First-principles data

Within hybrid DFT (HSE06), Cs2ZrF6 (Fm-3m) is found to have a volume of 23.2 Å3/atom. Experimentally, Cs2ZrF6 (P-3m1) has a volume of 19.81 Å³/atom (diffraction). Within r²SCAN+U, Cs3NiO2(O2)2 (P-1) is found to have a theoretical direct band gap of 0.72 eV. Cu2Mg2O5 (P-1) was studied in r²SCAN+rVV10, where its volume equals 9.8 Å3/atom. Within DFT (r2SCAN), Be(BF4)2 (P-4) is found to have a ΔE_f of -3.10 eV per atom. Within r²SCAN+rVV10, Ba(OH)F·H2O (Pm) is found to have a magnetic moment of 0.00 μ_B/atom. Within DFT-PBE, 3C-SiC (F-43m) is found to have a volume of 10.5 Å3/atom. Experimentally, it has a volume of 10.35 Å³/atom (diffraction). Within vdW-DF3-opt2, 3R-MoS2 (R3m) is found to have a magnetic moment of 0.00 μ_B/atom. Bi2Si2O7 (P-1) was studied in DFT (r2SCAN), where its D_calc equals 6.52 g/cm3, its energy above the convex hull of competing phases equals 26 meV/atom and its cohesive energy (E_coh) equals 5.34 eV per atom. CsGaSe3 (P21/c) was studied in DFT-PBE, where its ΔE_f equals -0.80 eV per atom. Ba3Sb (I4/mmm) was studied in DFT (r2SCAN), where its magnetic moment equals 0.09 μ_B/atom. Within r²SCAN+rVV10, TaNbTe (P4/nmm) is found to have a volume of 21.6 Å3/atom. AgMgF5 (C2/c) was studied in DFT (r2SCAN), where its ΔE_f equals -2.29 eV per atom. Cu2MgZrO4 (P-3m1) was studied in r²SCANh, where its ΔE_f equals -1.93 eV per atom. Sr2HgPb (Fm-3m) was studied in hybrid DFT (HSE06), where its theoretical VBM–CBM gap equals 0.30 eV. Fe2CrBr6 (Pnnm) was studied in r²SCAN+U+rVV10, where its D_calc equals 4.68 g/cm3 and its energy above the convex hull of competing phases equals 51 meV/atom. Within DFT (r2SCAN), AgCo3CrSe5 (R3m) is found to have a volume of 21.2 Å3/atom.